TaCrMn2O6 (R3) by DFT-r2SCAN -> magnetic moment 0.00 μB/atom
molybdenum(II) chloride (I4/mmm) by r2SCAN+U+rVV10 -> magnetic moment 0.00 μB/atom
Sc2O2S (P-3m1) by DFT-HSE06 -> calculated smallest valence-to-conduction band separation at the same k-point 3.93 eV
FeCo2Sb3O12 (P21/c) by r2SCAN+U -> E_f -1.53 eV per atom
VPd3Hg2Se6 (P-3m1) by DFT-r2SCAN -> average volume per atom 21.1 Å³ per atom
MnIr2Al4 (R-3m) by DFT-r2SCAN -> magnetic moment 0.48 μB/atom
Re4LaSb12 (Im-3) by DFT-r2SCAN -> E_f -0.02 eV per atom
Fe2O2F (C2/c) by DFT-r2SCAN -> average volume per atom 10.8 Å³ per atom
RbNa2Au3Bi2 (R-3m) by HSEsol -> calculated smallest valence-to-conduction band separation at the same k-point 0.27 eV, mass per unit volume 8.62 g/cc, energy above the convex hull of competing phases -8 meV atom⁻¹
PdGd2O4 (I4/mmm) by r2SCAN+rVV10 -> average volume per atom 13.2 Å³ per atom
Ti5As6 (P-31m) by DFT-r2SCAN -> E_f -0.92 eV per atom
ScFeMnTe3 (P-6c2) by DFT-r2SCAN -> maximum local moment m_max 4.37 μ_B, magnetization 0.00 T, abs(P(EF)) 0.0 %, energy of the lowest non-ferromagnetic order relative to the ferromagnetic state -62 meV per magnetic atom
Pt2MgCa (Fm-3m) by DFT-r2SCAN -> E_f -0.79 eV per atom
CoFe2MnB4 (Pm) by DFT-PBE -> average volume per atom 8.0 Å³ per atom
In4RhLa (Pmma) by DFT-r2SCAN -> average volume per atom 23.5 Å³ per atom
iron(II) bromide (Pnnm) by r2SCAN+U+rVV10 -> E_f -0.79 eV per atom; vs measured: FeBr2 (P-3m1): formation enthalpy = -0.863 eV/atom (298 K)
Tc2TiO6 (P-31m) by r2SCAN+U -> average volume per atom 10.5 Å³ per atom
PbLiF3 (Imma) by DFT-PBE -> E_f -2.56 eV per atom
TlMgLi2 (Fm-3m) by DFT-r2SCAN -> E_f -0.22 eV per atom
WTeS (R3m) by rev-vdW-DF2 -> mass per unit volume 8.79 g/cc, energy above the convex hull of competing phases 92 meV atom⁻¹
thallium chloride (P63/mmc) by DFT-r2SCAN -> mass per unit volume 6.05 g/cc, energy above the convex hull of competing phases 22 meV atom⁻¹, E_coh 2.85 eV per atom; vs measured: TlCl (Pm-3m): density = 7 g/cm³ (288 to 298 K), cohesive energy = 508 kJ/mol (heats of formation)
Cd17Sr2 (R-3m) by DFT-r2SCAN -> E_f -0.18 eV per atom
Ni2K5O6 (Immm) by DFT-r2SCAN -> magnetic moment 0.23 μB/atom
Ti3O (P6322) by DFT-r2SCAN -> E_f -1.51 eV per atom
InMg3NaTe5 (C2221) by r2SCAN+rVV10 -> calculated Eg 2.24 eV
tetragonal barium molybdate by evGW0 from r2SCAN -> minimum direct band gap (evGW0) 6.96 eV; vs measured: optical gap = 4.43 eV (at an unstated temperature, by optical absorption, on a single crystal)
KSbS2 (C2/c) by DD-r2SCANH with spin-orbit coupling -> calculated Eg 2.84 eV; vs measured: band gap = 1.67 eV (polycrystal, 300 K, database entry flagged as not calculated)
MnRb2I6 (P-3m1) by DFT-PBE -> maximum local moment m_max 3.23 μ_B, magnetization 0.00 T, energy of the lowest non-ferromagnetic order relative to the ferromagnetic state -9 meV per magnetic atom
Pt2HgK2Te4 (C2/m) by DFT-PBE -> average volume per atom 34.8 Å³ per atom
AuTlS (Pmma) by r2SCAN+rVV10 -> E_f -0.29 eV per atom
ZnAg4Pr (R3m) by DFT-PBEsol -> average volume per atom 18.9 Å³ per atom
scandium oxychloride (Pmmn) by DFT-r2SCAN -> E_f -3.27 eV per atom; vs measured: formation enthalpy = -957.3 kJ/mol (298 K)